DFT results

Crystal & Symmetry & System & Method & Result & lab value \\
\hline
Ca2Pd3Ga & R-3m & - & DFT (PBEsol) & softest optical mode frequency at q = 0 (negative if unstable) 87.25 cm-1; basal-plane resistivity due to electron-phonon scattering at 300 K 19.77 μΩ-cm; c-axis electron-phonon resistivity at 300 K 8.832 μΩ-cm; λep 0.252; electron mean free path at 300 K 11.96 nm & - \\
SiGe8C & R3m, no. 160 & - & HISS & calculated Eg 0.00 eV & - \\
B8 magnesium telluride & - & +3% biaxial strain in the (11-20) plane & HISS+SOC & calculated lowest direct band-gap energy E_dir 2.697 eV & unstrained MgTe (F-43m): band gap 3.67 eV (2 K) \\
Nb2CSi & Imm2, no. 44 & - & DFT (PBEsol) & ΔHf -0.30 eV atom⁻¹ & - \\